crystal & symmetry & case & functional & calculated band gap [eV] & lab value \\
\hline
tetragonal NiCu$_{5}$ & No. 123 & [100] axis strained uniaxially by -0.5% & PBEsol & 0.0 & - \\
Si2N2O & Cmc21 & +2% uniaxial strain along [100] & GW (G₀W₀@PBE) & 6.8 & - \\
monoclinic In$_{3}$PAsBi & No. 6 & (001) plane strained biaxially by +1.6%, remaining dimensions unchanged & PBE & 0.0 & - \\
cubic perovskite BaTiO$_{3}$ & - & +1% biaxial strain parallel to (001) & GW (G₀W₀@PBE) & 2.9 & unstrained BaTiO3 (Pm-3m): band gap = 3.41 eV (thermal gap from high-temperature equilibrium conductivity (above 600 C), conductivity minimum vs PO2) \\
quartz (SiO$_{2}$) & No. 154 & at p = 20 GPa & HSE06@PBE & 8.5 & SiO2 (quartz, P3121) at ambient pressure: band gap = 9.0 eV (approximate) \\
monoclinic ZrWGa$_{6}$ & No. 12 & (010) plane strained biaxially by +2%, remaining dimensions unchanged & PBE & 0.0 & - \\
perite (PbBiO$_{2}$Cl) & - & shear strain of +2.25% between the [010] and [001] directions & HSE06 & 3.1 & PbBiO2Cl (Cmcm): optical gap = 2.45 eV (at an unstated temperature, by diffuse reflectance, on a powder) \\
hexagonal InGaS$_{2}$ & No. 187 & - & GW (G₀W₀@PBE) & 1.9 & - \\
rhombohedral B$_{5}$P$_{3}$As$_{2}$ & No. 160 & [0001] axis strained uniaxially by +3% & HSE06 & 1.6 & - \\
tetragonal Ca$_{2}$TiSnO$_{6}$ & No. 87 & - & r2SCANh & 4.8 & - \\
rhombohedral Ta$_{2}$C & No. 166 & - & r2SCAN & 0.0 & Ta2C (hexagonal L'3 type, P63/mmc): band gap = 0 eV (a metal, no gap) \\
trigonal LaLuO$_{3}$ & No. 156 & -1% biaxial strain parallel to (0001) & HSE06@PBE & 6.0 & LaLuO3 (Pnma): optical gap = 5.6 eV (at an unstated temperature, on a single crystal) \\
Ba2YCu3O8 & P4/mmm & +2% biaxial strain in the (001) plane & PBEsol & 0.0 & - \\
tetragonal Zn$_{4}$GeSiO$_{8}$ & No. 82 & - & r2SCAN & 2.9 & - \\
rhombohedral ZrVWC$_{2}$ & No. 160 & (0001) plane strained biaxially by +2.4%, remaining dimensions unchanged & PBEsol & 0.0 & - \\
Zn2SeTe & R3m & -3% biaxial strain in the (0001) plane & PBEsol & 0.5 & unstrained ZnSe0.5Te0.5 (alloy, F-43m): band gap = 2.12 eV \\